Computed values

Within PBEsol, calcite-type chromium(III) borate is found to have a volume of 8.5 Å³/atom. Experiment gives CrBO3 (R-3c) a volume of 8.59 Å³/atom (diffraction). Within r²SCAN, Ag5 Cu1 Sn6 [P-3m1] is found to have a volume of 22.3 Å³/atom.